DFT results

Measurements on BiTlS2 (R-3m) find a volume of 26.59 Å³/atom (295 K, diffraction). BiTlS2 (R-3m, No. 166) was studied in SevenNet-l3i5 (machine-learned potential), where its mean atomic volume equals 27.8 Å³/atom. Ca2BiNbO6 (Pmm2) was studied in rVV10, where its mean atomic volume equals 16.8 Å³/atom. NbHf5CN5 (P3m1, No. 156) (at 4 GPa) was studied in PET-OMat-S (machine-learned potential), where its mean atomic volume equals 11.5 Å³/atom. Measurements on YAlO3 (P63/mmc) at ambient pressure find a volume of 12.34 Å³/atom (diffraction). YAlO3 (R-3) (at 4.5 GPa) was studied in PET-MAD-S 1.6+D3(BJ) (machine-learned potential), where its mean atomic volume equals 10.9 Å³/atom. Zn3Sn3As4 (P-42m, No. 111) was studied in r2SCAN, where its mean atomic volume equals 25.6 Å³/atom. Ti2HfSr3O9 (P4/mmm, No. 123) was studied in PBEsol, where its mean atomic volume equals 12.5 Å³/atom. Measurements on InN (P63mc) find a volume of 15.39 Å³/atom (diffraction). Within LDA, InN (P63/mmc) is found to have a mean atomic volume of 12.6 Å³/atom. Within MACE-MPA-0 (machine-learned potential), GeSiN2O (Cc, No. 9) is found to have a mean atomic volume of 13.2 Å³/atom. Ta3CN2 (Amm2) (+1.5% biaxial strain in the (010) plane) was studied in PET-OMAD-S (machine-learned potential), where its mean atomic volume equals 11.7 Å³/atom. Experiment gives SnZnAs2 (I-42d) at ambient pressure a volume of 25.04 Å³/atom (diffraction). Within PBE, chalcopyrite SnZnAs2 (at 3 GPa) is found to have a mean atomic volume of 25.0 Å³/atom. Pb3Zr2TiO9 (Amm2) was studied in PBE, where its mean atomic volume equals 14.3 Å³/atom. Ag4AsF (R-3m) was studied in PBEsol, where its mean atomic volume equals 16.6 Å³/atom.